Simulation summary

compound & symmetry & functional & r2SCAN E$_{g}$ w/ SOC [eV] & lab value \\
\hline
Ac3O4Br & Cmcm & r2SCAN with spin–orbit coupling & 3.33 & - \\
pretulite (ScPO$_{4}$) & - & r2SCAN with spin–orbit coupling & 5.19 & optical gap = 7.0 eV (single crystal, excitonic) \\
RaSi(PO$_{4}$)$_{2}$ & #12 & r2SCAN with spin–orbit coupling & 5.88 & - \\
ordered W$_{0.75}$Mo$_{0.25}$Te$_{0.5}$Se$_{1.5}$ & #156 & r2SCAN with spin–orbit coupling & 0.40 & - \\
Ba$_{2}$SrV$_{2}$O$_{8}$ & #160 & r2SCAN with spin–orbit coupling & 4.14 & - \\
La$_{2}$CuS$_{4}$ & #14 & r2SCAN with spin–orbit coupling & 1.81 & - \\
CsAg$_{3}$Cd$_{4}$F$_{12}$ & #204 & r2SCAN with spin–orbit coupling & 1.56 & - \\
Pb$_{2}$NbO$_{2}$(SeO$_{3}$)$_{2}$Cl & #4 & r2SCAN with spin–orbit coupling & 2.76 & Pb2NbO2(SeO3)2Cl (monoclinic): band gap = 3.67 eV \\
γ′-GaSe & R-3m & r2SCAN with spin–orbit coupling & 1.30 & GaSe (phase not stated): band gap = 2.13 eV (0 K) \\
SrSi(AsO$_{4}$)$_{2}$ & #12 & r2SCAN with spin–orbit coupling & 4.30 & - \\
Li$_{3}$AlF$_{6}$ & #15 & r2SCAN with spin–orbit coupling & 9.02 & - \\
Ag$_{2}$HgSF$_{2}$ & #63 & r2SCAN with spin–orbit coupling & 1.25 & - \\
B4O5F2 & C2/m & r2SCAN with spin–orbit coupling & 6.05 & - \\
C$_{6}$H$_{12}$O$_{6}$ & #4 & r2SCAN with spin–orbit coupling & 6.11 & - \\
SnClF & #62 & r2SCAN with spin–orbit coupling & 3.62 & - \\
Ag$_{3}$Bi$_{3}$SnS$_{8}$ & #166 & r2SCAN with spin–orbit coupling & 0.48 & - \\